Calculated properties

| crystal | space group | system | measured | method | remark | result |
|---|---|---|---|---|---|---|
| AuNi3 | Pm-3m | - | - | PBEsol | - | volume 12.1 Å³/atom |
| In2B4As3Sb3 | P3m1 | - | - | r2SCAN+SOC | - | energy of formation 0.20 eV/atom |
| LuBS3 | C2/m, #12 | - | - | r2SCAN | - | density 5.343 g/cm³; mean distance to the nearest neighbour 2.078 Å; lattice constant a 10.75 Å; lattice constant b 8.000 Å; lattice constant c 4.078 Å; β of the conventional cell 92.52 ° |
| Hg5S2SeTe2 | R3m, #160 | - | - | PET-OMat-S (machine-learned potential) | - | elastic constant C44 12.61 GPa; Poisson's ratio (Hill average) 0.341; longitudinal speed of sound in a polycrystal 2.808 km/s; transverse speed of sound in a polycrystal 1.381 km/s; elastic Debye temperature 146.0 K |
| LaScCN2O2 | P3m1, #156 | - | - | DD-r2SCANH | - | theoretical band gap 5.52 eV |
| KHClI | Pm | at 2 GPa | - | DD-r2SCANH | - | theoretical smallest direct gap 6.293 eV |
| Sr2LaTaO6 | C2/m, #12 | - | - | v2-sregTM | - | hole mass (harmonic mean over directions) 3.249 m_e |
| Ga6Se5S | P3m1, #156 | at 6 GPa | - | r2SCAN+D3(BJ)-ATM | - | volume 21.3 Å³/atom |
| ordered WSe1.5Te0.5 | P3m1, #156 | +3% biaxial strain in the (0001) plane, other dimensions held | - | M06-SX | - | theoretical band gap 0.84 eV |
| Li2MgSnSe3S | P1, #1 | - | - | B3LYP | - | theoretical band gap 3.10 eV |
| Cs2RbTlCl4 | I4/mmm, #139 | +2% uniaxial strain along [001], other dimensions held | - | r2SCAN+D3(BJ)-ATM | - | energy relative to the unstrained cell 1.790 meV/atom; uniaxial stress, positive in tension 0.710 GPa |
| YCoAl2 | Cmcm, #63 | +0.5% uniaxial strain along [100] | - | PBEsol | - | density of states within about 0.2 eV of the Fermi level 0.770 states/eV per atom; energy relative to the unstrained cell 0.139 meV/atom; uniaxial stress, positive in tension 0.501 GPa |
| InGaAl4Sb6 | P3m1, #156 | - | - | PBEsol | - | elastic constant C44 21.44 GPa; Poisson's ratio (Hill average) 0.276; Vickers hardness (empirical estimate) 4.077 GPa; longitudinal speed of sound in a polycrystal 4.294 km/s; transverse speed of sound in a polycrystal 2.389 km/s; elastic Debye temperature 255.1 K |
| MgTiF6 | Fm-3m, #225 | on the lattice of MgHfF6 | - | HSE06+BSE | - | binding energy of the lowest direct exciton 3.711 eV; energy of the lowest bright exciton 4.276 eV; refractive index at 589 nm with excitons 1.558 |
| Mn3Mo | Immm, #71 | -1.6% biaxial strain in the (001) plane | - | optB86b-vdW | - | theoretical band gap 0.00 eV |
| Ca2ZnNiRu | Cm | - | - | r2SCAN | - | density 5.117 g/cm³; mean distance to the nearest neighbour 2.695 Å; mean distance from Ni to its 10 nearest neighbours 2.843 Å; mean distance from Ru to its 10 nearest neighbours 2.841 Å |
| CuBTe2 | I-42d, #122 | - | - | PBEsol | - | energy of formation 0.15 eV/atom |
| LaPd4Zn | Cmmm, #65 | -1.5% biaxial strain in the (100) plane | - | HISS | without LO-TO splitting | top optical phonon 253 cm-1 |
| InGa4Al3Sb8 | R3m, #160 | - | - | r2SCAN+rVV10 | doubtful: it includes the strain energy of another functional's geometry | energy of formation -0.20 eV/atom |
| PbVO2H | P4/mmm, #123 | - | - | r2SCAN+rVV10 | not the ground state | energy of formation -1.45 eV/atom |
| Nb4Co | I4/m, #87 | on the lattice of Nb4Rh | - | r2SCAN | without LO-TO splitting | top optical phonon 240 cm-1 |
| ScTiP2 | P4/mmm, #123 | - | - | r2SCAN+SOC | - | density of states within about 0.2 eV of the Fermi level 0.474 states/eV per atom; mean Fermi velocity 5.050 10⁵ m/s |
| CdHg2ZnS4 | I-42m, #121 | - | - | r2SCAN+rVV10+SOC | - | volume 23.6 Å³/atom |
| CsSrBiBr6 | P312, #149 | - | - | PET-OMat-S+D3(BJ) (machine-learned potential) | - | shear modulus (Hill average) 3.35 GPa; Young's modulus (Hill average) 9.04 GPa; elastic constant C11 21.46 GPa; elastic constant C12 14.25 GPa; elastic constant C13 7.34 GPa; elastic constant C33 7.83 GPa |
| NbBTe | R-3m | - | - | r2SCAN+D3(BJ) | - | theoretical band gap 0.00 eV |
| TiGe3O8 | C2/m, #12 | - | - | r2SCAN | without LO-TO splitting | top optical phonon 837 cm-1 |
| HfSiO4 | I41/amd | +1.5% uniaxial strain along [001], other dimensions held | - | r2SCAN | - | energy relative to the unstrained cell 3.652 meV/atom; uniaxial stress, positive in tension 7.103 GPa |
| HfMnFeP2 | F222, #22 | - | - | PBEsol+DMFT | - | largest lasting moment of a d shell in the paramagnet 0.181 μB; largest instantaneous moment of a d shell 1.787 μB; mass enhancement of the quasiparticles 1.225 |
| MgSO4 | Cmcm | - | - | MN15 | - | theoretical band gap 9.54 eV |
| VHfCN | P4/nmm, #129 | - | - | LDA | - | density of states within about 0.2 eV of the Fermi level 0.441 states/eV per atom |
| Sc2PtPd | P4/mmm | - | - | PBEsol | - | elastic Debye temperature 257.7 K |
| thortveitite (Sc2Si2O7) | C2/m, #12 | -0.5% uniaxial strain along [001] | unstrained Sc2Si2O7 (C2/m): volume = 11.47 Å³/atom (diffraction) | PBEsol | - | volume 11.4 Å³/atom |